DFT results

Calculations on C15 ZrCo2 (Fd-3m) with LAK yield a magnetic moment of 0.80 μB per atom.
With DFT-LDA, we obtain for Ru2SiV (Fm-3m, #225) a spin moment of V of 0.60 μB.
Experimentally, Si2ON2 (Cmc21) has a formation enthalpy of -925 kJ/mol (sinoite, 298.15 K). Calculations on disilicon dinitride oxide (Cmc2_1, #36) with r2SCAN meta-GGA yield a formation energy of -1.83 eV per atom.
In experiments on CdCs2Se8Sn3 (P212121), the volume is 33.44 Å³/atom (293 K, diffraction). With optB88-vdW, we obtain for CdCs2Se8Sn3 (P2_12_12_1, #19) a volume of 34.0 Å³ per atom.
When KOH (P21/c) is measured, the volume is 14.04 Å³/atom (diffraction). With revPBE, we obtain for potassium hydroxide (P2_1/c, #14) a volume of 21.6 Å³ per atom.
With MS2, we obtain for NaCl-type strontium selenide an isotropic shear modulus of 30.2 GPa, an isotropic Young's modulus of 74.2 GPa, an isotropic Poisson's ratio of 0.230, an elastic constant C11 of 107 GPa, an elastic constant C12 of 15.2 GPa and an elastic constant C13 of 15.2 GPa.
With PBE0, we obtain for K2AgIn3Se6 (C2/c) (on the r2SCAN+rVV10 structure) a calculated band gap of 2.76 eV.
Measurements on BeO (P63mc) find a band gap of 10.6 eV. Calculations on wurtzite beryllia (P6_3mc, #186) with rVV10 yield a calculated least direct gap of 7.38 eV.
Calculations on skutterudite iridium triarsenide with MS2 yield an elastic constant C33 of 287 GPa, an elastic constant C44 of 92.3 GPa and an elastic constant C66 of 92.3 GPa.
Calculations on LuNiSi3 (Cmmm, #65) with HSE06+D3 yield a formation energy of -0.80 eV per atom.
Calculations on Ti2SnC MAX phase (P63/mmc) with PBE+D3 yield a formation energy of -0.78 eV per atom.
Experimentally, EuLiPSe4 (Ama2) has a band gap of 2.0 eV. Calculations on EuLiPSe4 (Ama2, #40) with vdW-DF2 yield a calculated least direct gap of 0.10 eV.
With r2SCAN+rVV10, we obtain for barium manganese arsenide (I4/mmm, #139) a calculated least direct gap of 0.73 eV.
Experiment gives HgIn2Se4 (I-4) a band gap of 1.58 eV (experimental column of Table 2). Calculations on defect chalcopyrite mercury indium selenide (on the r2SCAN+rVV10 structure) with LC-ωPBE yield a calculated least direct gap of 5.78 eV.
Calculations on Bi2O5Sr2 (Pnma, #62) with r2SCAN meta-GGA yield a formation energy of -2.13 eV per atom.
Calculations on Cl3HgTl (Pnma, #62) with MS2 yield a formation energy of -0.81 eV per atom.